| compound | symmetry | case | functional | remark | result | observed |
|---|---|---|---|---|---|---|
| SrNbO2Se | P4/mmm | at 5 GPa | PET-MAD-S 1.6 (machine-learned potential) | - | volume 16.8 Å³ per atom | - |
| vacancy-ordered double perovskite Cs₂HfI₆ | - | - | LAK | - | calculated smallest direct gap 2.667 eV | - |
| K2La2SiC3O12 | Pm | +2.25% biaxial strain in the (001) plane | DFT-PBEsol | doubtful | hole mass (harmonic mean over directions) 2.598 m_e | - |
| Ge5Si2C | P3m1 | +1% biaxial strain in the (0001) plane | DFT (r2SCAN) | - | density of states within about 0.2 eV of the Fermi level 0.058 states/eV per atom | - |
| Pd₂Ni₂GeSi₃ | Pm | biaxially strained by +1.5% in the (001) plane | WC | - | calculated band gap 0.00 eV | - |
| lead tin zirconium oxide (Pb₂SnZr₃O₉) | P-3m1 | cell parameters taken from Pb₂SnTi₃O₉ | DFT (r2SCAN) | - | calculated band gap 2.50 eV | - |
| Ge2BiSbS5 | R3m | +1.5% uniaxial strain along [1-100] | rev-vdW-DF2 | - | mean transverse strain -0.504 % | - |
| rhodium sulfide (Rh₂S₃) | R-3c | - | DFT-PBE | - | volume 16.5 Å³ per atom | Rh2S3 (Pbcn): volume = 15.54 Å³/atom (diffraction) |
| HgS | P63mc | -1.5% biaxial strain in the (10-10) plane, other dimensions held | DFT-PBEsol | - | mean distance to the nearest neighbour 2.521 Å; shortest distance from S to its first shell of neighbours 2.521 Å; longest distance from S to its first shell of neighbours 2.533 Å | - |
| Ni₅Cu₃In₄ intermetallic | P3m1 | -1% uniaxial deformation along [0001] | SevenNet-0 (machine-learned potential) | - | energy relative to the unstrained cell 0.513 meV/atom; uniaxial stress, positive in tension -1.171 GPa | - |
| SbScSe₂Te | - | 2D form | DFT-PBEsol | - | calculated band gap 0.59 eV | - |
| L11 NiCu | - | - | LAK | doubtful | density of states within about 0.2 eV of the Fermi level 0.716 states/eV per atom; spin polarisation near the Fermi level -57.48 % | - |